(213)-oriented Ni<sub>3</sub>Ge surface (I4/mmm), NM calculation by r²SCAN => specific surface energy 1.93 J/m2
RhTe2 (Pnnm) by r2SCAN+rVV10 => calculated electronic band gap 0.00 eV; vs experiment: RhTe2 (pyrite type, Pa-3): band gap 0 eV (a metal, no gap)
Ba<sub>2</sub>YVO<sub>6</sub> (Fm-3m) by HSE06 => calculated minimum direct band gap 2.89 eV
(01-15)-oriented Mg<sub>2</sub>AgB<sub>2</sub> surface (R-3m) by r²SCAN => work function Φ 3.92 eV
ordered In<sub>0.5</sub>Al<sub>0.5</sub>Sb (Pna2<sub>1</sub>) by r2SCAN+rVV10 => static ε<sub>r</sub> 13.2
HfTaWSb (Cmcm) by Meep, on r2SCAN+rVV10 => image contrast of the mask's dense lines 92.6 %, best focus (BF) difference between two pitches on the photomask 7.9 nm
Rb2CuVO4 (Pmn21), (010) surface by r²SCAN => specific surface energy 0.17 J/m2
Hg<sub>2</sub>CdS<sub>3</sub> (C2) by r²SCAN => calculated minimum direct band gap 1.75 eV
Se<sub>5</sub>S (C2) by r²SCAN => ΔH<sub>f</sub> 0.02 eV atom⁻¹
CuScTe2 (P3m1), temperature: 900, bands: hse06, carriers: electrons, doping: 19 by r2SCAN's bands fitted to HSE06's (with spin-orbit coupling) => band gap used in the calculation (HSE06 with spin-orbit coupling) 0.62 eV
Ga<sub>2</sub>Se<sub>5</sub> (C2) by r2SCAN+rVV10 => shear modulus μ 14 GPa, Young's modulus 34 GPa
(201)-oriented Be<sub>2</sub>SiC<sub>2</sub> surface (P-4m2) by r²SCAN (remark: may be polar) => specific surface energy 1.90 J/m2
Ta2O3F3 (Pmna) by r²SCAN (remark: the magnetic order is undecided) => magnetic moment per atom 0.00 μB/atom
In<sub>16</sub>O<sub>17</sub> (Amm2) by r²SCAN => volume 17.6 A^3/atom
Al4C3 (P-3m1) by r²SCAN => volume 11.4 A^3/atom; vs experiment: Al4C3 (R3m): volume 11.39 Å³/atom (diffraction)
CaGe<sub>2</sub>S<sub>2</sub> (P-3m1) by r2SCAN+rVV10 => mass per unit volume 3.70 g/cm3, energy relative to the most stable decomposition products 98 meV per atom, E<sub>coh</sub> 4.33 eV atom⁻¹
Ca<sub>4</sub>Sc<sub>3</sub>N<sub>5</sub> (P-3m1) by phonons alone in r2SCAN, at 300 K => conduction-electron mean free path at 300 K calculated with r2SCAN plus any correction for spin-orbit interaction 86.3 nm, r2SCAN electron-phonon resistivity at 300 K, SOC-corrected where applicable 5.78 μΩ·cm
HfSbTe (P4/nmm) by r²SCAN => bulk modulus K 82 GPa
Li<sub>2</sub>CuBi (F-43m) by r²SCAN => ΔH<sub>f</sub> -0.33 eV atom⁻¹
WSi<sub>4</sub>As<sub>2</sub>P<sub>4</sub> (P2<sub>1</sub>/m) by rev-vdW-DF2 => ΔH<sub>f</sub> -0.13 eV atom⁻¹
BaBiO<sub>2</sub>I (Pnma) by HSE06+D3 => calculated electronic band gap 4.25 eV
Mg6Cd2SeS7 (P3m1) by r²SCAN => volume 23.8 A^3/atom
YCo<sub>4</sub>Sn<sub>3</sub>Sb<sub>9</sub> (R3) by r2SCAN+rVV10 => volume 21.9 A^3/atom
MnS (P63/mmc), (20-23) surface by r2SCAN+U => specific surface energy 0.69 J/m2
zinc-blende CdSe (F-43m), temperature: 300 by HSE06 => maximum directional lattice thermal conductivity κ<sub>lat</sub> at T = 300 K (BTE with HSE06 force constants) 10.19 W/m·K, κ<sub>L</sub>,avg (300 K, isotopically pure, BTE, HSE06) 10.48 W/m·K, Γ<sub>4ph</sub>/Γ<sub>total</sub> of heat-carrying modes (300 K, BTE, HSE06) 31.9 %, Λ<sub>50</sub> at 300 K (phonon BTE, HSE06) 250.6 nm, 300 K lattice thermal conductivity (LTC) along a from the Peierls–Boltzmann equation using HSE06 10.19 W/m·K, κ<sub>ph</sub>,b (300 K, HSE06 BTE) 10.19 W/m·K; vs experiment: CdSe (hexagonal, point group 6mm, P63mc): thermal conductivity 6.2 W/(m K) (single crystal, in the basal plane, 293 K)
BiInS<sub>3</sub> (Pnma), carriers: electrons by HSE06 with spin-orbit coupling where it matters, at 300 K => electron density-of-states effective mass (HSE06) 0.62 mₑ
LaTiSbO<sub>6</sub> (P6<sub>3</sub>22) by r2SCAN+U, Reuss's bound at 300 K => Reuss bound on the bulk modulus at T = 300 K calculated with r²SCAN+U 138.8 GPa
Ta<sub>2</sub>O<sub>5</sub> (ditantalum pentoxide) (C2) by HSE06 => volume 13.8 A^3/atom; vs experiment: Ta2O5 (Pmmm): volume 12.73 Å³/atom (diffraction)
Zr<sub>3</sub>Al<sub>2</sub>SiC<sub>5</sub> (P6<sub>3</sub>mc) by r2SCAN+rVV10 => magnetic moment per atom 0.00 μB/atom
(0001)-oriented RuIr<sub>2</sub> surface (P6<sub>3</sub>/mmc) by r2SCAN+rVV10 => work function Φ 5.59 eV
TbMgB<sub>5</sub>O<sub>10</sub> (P2<sub>1</sub>/c) by r²SCAN => ΔH<sub>f</sub> -2.91 eV atom⁻¹
Sr<sub>4</sub>MgPd (F-43m), wavelength: 633, thickness: 10 by r²SCAN => b* component in CIE L*a*b* color space 10, chroma C* 10, fraction of incident solar radiation absorbed by a flat surface 37 %, daylight transmittance at a film thickness of 10 nm 48 %, width of the photon-energy interval showing hyperbolic behaviour 0.00 eV, absolute reflectance anisotropy between polarizations at 633 nm 0 points